tetragonal yttrium tantalate (YTaO<sub>4</sub>) in P-4m2, no. 115
functional: r²SCAN
computed E<sub>g</sub>: 2.83 eV
measured: YTaO4 (phase not stated): optical gap = 5.2 eV (luminescence excitation spectrum)

tetragonal GaAl<sub>4</sub>As<sub>2</sub>Sb<sub>3</sub> in I-4m2, no. 119, -0.5% biaxial strain in the (001) plane
functional: GGA-PBEsol
atomic volume: 26.5 Å³ per atom

monoclinic iron disilicide (FeSi<sub>2</sub>) in C2/m, no. 12
functional: r2SCAN+rVV10
atomic volume: 12.0 Å³ per atom
measured: FeSi2 (P4/mmm): volume = 12.47 Å³/atom (diffraction)

trigonal AlCo<sub>5</sub>Ni<sub>4</sub> in P3m1, no. 156
functional: SevenNet-0 (machine-learned potential)
softest optical mode frequency at q = 0 (negative if unstable): 44.55 1/cm

orthorhombic silver(I) oxide (Ag<sub>2</sub>O) in Imma, no. 74
functional: GGA-PBEsol
atomic volume: 15.9 Å³ per atom
measured: Ag2O (Pn-3m): volume = 17.50 Å³/atom (diffraction)

MgCr5S8 in F-43m
functional: r²SCAN
DOS near E<sub>F</sub> (about ±0.4 eV): 0.285 states/eV per atom
spin polarisation near the Fermi level: 99.98 %
maximum spin magnetic moment on a single atom: 3.332 μB

monoclinic Cd<sub>2</sub>SnSe<sub>3</sub>S in Cm, no. 8
functional: GGA-PBEsol
electron effective mass m*: 0.14 m0

monoclinic C<sub>5</sub>H<sub>13</sub>Cl<sub>3</sub>N<sub>2</sub>Zn in P2<sub>1</sub>, no. 4
functional: DFT-LDA
hole effective mass m<sub>h</sub>* harmonically averaged over directions: 3.534 m0

rhombohedral Li<sub>2</sub>PdBr<sub>6</sub> in R-3, no. 148
functional: HSE12
computed E<sub>g</sub>: 2.05 eV

tetragonal La<sub>2</sub>Ti<sub>2</sub>O<sub>5</sub>Se<sub>2</sub> in I4/mmm, no. 139
functional: MACE-MPA-0+D3(BJ) (machine-learned potential)
Voigt–Reuss–Hill shear modulus: 54.17 GPa
isotropic Young's modulus in the Voigt–Reuss–Hill (VRH) scheme: 141.0 GPa
elastic tensor component C<sub>11</sub>: 193.9 GPa
elastic tensor component C<sub>12</sub>: 77.47 GPa
elastic tensor component C<sub>13</sub>: 81.98 GPa
elastic tensor component C<sub>33</sub>: 194.9 GPa

monoclinic CsAlS<sub>2</sub> in C2/c, no. 15, -0.75% uniaxial strain along [010]
functional: r²SCAN
atomic volume: 31.1 Å³ per atom

tetragonal europium disilicide (EuSi<sub>2</sub>) in I4<sub>1</sub>/amd, no. 141
functional: r²SCAN
remark: without LO-TO splitting
highest phonon wavenumber at q = 0 (without LO–TO splitting): 460 1/cm

hexagonal Fr<sub>2</sub>ZnCdAs<sub>2</sub> in P-6m2, no. 187, +1.5% biaxial strain in the (0001) plane, other dimensions held
functional: GGA-PBEsol
strain energy: 4.287 meV atom⁻¹
average in-plane stress (σ<sub>xx</sub> + σ<sub>yy</sub>)/2 (tensile > 0): 1.366 GPa

trigonal In<sub>3</sub>AlGa<sub>2</sub>P<sub>3</sub>Sb<sub>3</sub> in P31m, no. 157
functional: GGA-PBEsol
remark: without LO-TO splitting
highest phonon wavenumber at q = 0 (without LO–TO splitting): 401 1/cm

tetragonal NbPSe in P4/nmm, no. 129, on the lattice of UPSe
functional: PBEsol+SOC
DOS near E<sub>F</sub> (about ±0.2 eV): 0.699 states/eV per atom

CoAuCuBi3 in P-3m1, at 6 GPa
functional: GGA-PBEsol
DOS near E<sub>F</sub> (about ±0.4 eV): 0.589 states/eV per atom